Compound; Symmetry; System; Method; Remark; Calculated E_gap [eV]; experiment
Au2S3I; R-3m; -; GGA-PBEsol; -; 0.00; -
Ca2CuO3; Immm; +3.6% shear strain between [001] and [100]; PW91; -; 0.00; unstrained Ca2CuO3 (Immm): band gap = 1.7 eV (electron spectroscopy)
2H-AgAlO2; -; under biaxial strain of +0.5% in the (0001) plane; PBEsol+D3(BJ); -; 1.56; unstrained AgAlO2 (Pna21): band gap = 2.95 eV (powder)
InGaAlP3; P3m1, #156; -; GW (G₀W₀@PBE); -; 1.84; -
Y3TlZnP4; P-43m, #215; uniaxially strained by +1.6% along [111]; HSE06@PBE; -; 1.45; -
ordered Mg0.5Zn0.5O; C2/c, #15; -; LDA; -; 2.08; Mg0.5Zn0.5O (alloy): band gap = 4.5 eV (film, metastable solid solution)
tetragonal rutile SnO2; -; under biaxial strain of -3% in the (001) plane; GGA-PBE; doubtful; 0.90; unstrained SnO2 (P42/mnm): band gap = 3.6 eV (bulk)
MgZn3S3Se; Pm, #6; -; GGA-PBE; -; 1.93; -
AlNbO4; P-4m2; -; r²SCAN; -; 2.65; -
SrHgO2; Pnma, #62; -; GGA-PBE; -; 0.60; -
ScBiO3; Cc; -; HSE; -; 3.82; -
ordered Hf0.25Ti0.75O2; Cm, #8; under biaxial strain of -3.6% in the (001) plane; revPBE; -; 3.13; -